Simulation summary

LDA run on ordered Ta0.25Nb0.75P [C2, No. 5] finished: atomic volume = 15.3 A^3/atom
PBE0@PBE run on K2S3 [Cmc21, No. 36], (100) facet, t_film = 14.7 Å finished: ionization energy = 5.76 eV
PBE run on α-GeSe [Pnma, No. 62], atomically thin sheet, 1-layer-thick film finished: electron affinity χ = 3.39 eV [expt.: GeSe (Pnma): electron affinity 4.27 eV (ionisation energy less the band gap)]
PBE run on Au [Im-3m, No. 229], (110) facet, t_film = 11.5 Å (remark: doubtful: it includes the strain energy of another functional's geometry) finished: surface energy = 0.71 J m⁻² [expt.: Au (Fm-3m): mean surface energy 1.41 J/m² (at melting point, in vacuum, zero creep)]